TbRhGe (Pnma): theory against experiment

### Volume
| source | value | notes |
|---|---|---|
| DFT (r2SCAN) | 18.75 Å³/atom | calculated |
| expt. | 18.94 Å³/atom | diffraction |